{"formula": "SiS2", "sg": "Pna21", "xc": "r²SCAN", "enthalpy of formation [eV atom⁻¹]": -0.71, "measured": "SiS2 (Ibam): formation enthalpy = -250 kJ/mol (298 K, thermochemical tables)"}
{"formula": "Ca2Ni2O5", "sg": "Pbam", "xc": "r2SCAN+U", "enthalpy of formation [eV atom⁻¹]": -1.95}
{"formula": "BaCuTe2", "sg": "No. 119", "xc": "r2SCAN+rVV10", "enthalpy of formation [eV atom⁻¹]": -1.01}
{"formula": "Tl2CdUBr8", "sg": "No. 10", "xc": "r2SCAN+U", "enthalpy of formation [eV atom⁻¹]": -1.23}
{"formula": "Mn3Fe5O12", "sg": "No. 1", "xc": "r2SCAN+U", "enthalpy of formation [eV atom⁻¹]": -1.79}
{"formula": "MgRuSn", "sg": "No. 129", "xc": "r²SCAN", "enthalpy of formation [eV atom⁻¹]": -0.21}
{"formula": "Tl2InAlTe4", "sg": "No. 5", "xc": "r2SCAN+rVV10", "enthalpy of formation [eV atom⁻¹]": -0.43}
{"formula": "Mg5CrRh6", "sg": "Immm", "xc": "r²SCAN", "enthalpy of formation [eV atom⁻¹]": -0.43}